YScSi<sub>2</sub>O<sub>7</sub> (#5); MACE-MPA-0 (machine-learned potential); V/N: 12.5 A^3/atom
Ba<sub>2</sub>SrTi<sub>3</sub>O<sub>9</sub> (#65), 5 GPa; PET-MAD-S 1.6 (machine-learned potential); V/N: 12.1 A^3/atom
Sn<sub>2</sub>HfTiO<sub>6</sub> (#38), under uniaxial strain of +2.4% in the [001] direction; PET-MAD-S 1.6 (machine-learned potential); V/N: 13.8 A^3/atom
Ga<sub>2</sub>In<sub>2</sub>AsSb<sub>3</sub> (#6); LDA; V/N: 29.2 A^3/atom
rocksalt VC; PBE; V/N: 9.0 A^3/atom [observed: volume = 9.14 Å³/atom (diffraction)]
Pb2ZrSnO6 (Pmm2); PBE; V/N: 14.8 A^3/atom
Fe<sub>2</sub>Ni (#164); MEAM (force field); V/N: 11.6 A^3/atom
LiHgP (#216), +1% biaxial strain parallel to (111); PBE+D3(BJ); V/N: 18.9 A^3/atom
layered LiTiO2 (R-3m); PBEsol; V/N: 8.9 A^3/atom
Ag<sub>3</sub>Cu<sub>3</sub>AlSn (#6); PBE; V/N: 16.1 A^3/atom
Cd<sub>4</sub>HgTe<sub>5</sub> (#160); Stillinger-Weber (force field); V/N: 33.9 A^3/atom
VNb<sub>2</sub>TaC<sub>4</sub> (#160), under uniaxial strain of +1% in the [0001] direction; MACE-MPA-0 (machine-learned potential); V/N: 10.9 A^3/atom
SrCaSb<sub>4</sub>O<sub>12</sub> (#162); MACE-MPA-0 (machine-learned potential); V/N: 14.5 A^3/atom
CoFe (P-6m2); r2SCAN; V/N: 10.0 A^3/atom [observed: CoFe (Pm-3m): volume = 11.66 Å³/atom (diffraction)]
YSc<sub>2</sub>N<sub>3</sub> (#63); PBE; V/N: 12.6 A^3/atom
NbP (#109), -2% biaxial strain parallel to (001); PET-MAD-S 1.6 (machine-learned potential); V/N: 15.6 A^3/atom
In<sub>3</sub>As<sub>2</sub>Sb (#10); r2SCAN; V/N: 24.8 A^3/atom
InAlP<sub>2</sub> (#156); GFN1-xTB (tight binding); V/N: 23.8 A^3/atom
ZnO (#216); rigid-ion Morse (force field); V/N: 11.7 A^3/atom [observed: ZnO (P63mc): volume = 11.80 Å³/atom (diffraction)]
ZrSiS (#129); RPBE; V/N: 17.5 A^3/atom [observed: volume = 16.95 Å³/atom (diffraction)]
W3MoO12 (Pmmm), +0.5% uniaxial strain along [100]; PBE; V/N: 14.0 A^3/atom
BiI<sub>3</sub> (#147), +1.2% biaxial strain parallel to (0001); PET-OMAD-S+D3(BJ) (machine-learned potential); V/N: 41.2 A^3/atom [observed: unstrained BiI3 (P-3): volume = 41.94 Å³/atom (diffraction)]
InGa<sub>2</sub>AlP<sub>4</sub> (#8); PBE; V/N: 22.2 A^3/atom
AlInN<sub>2</sub> (#156); PET-OMAD-S (machine-learned potential); V/N: 12.1 A^3/atom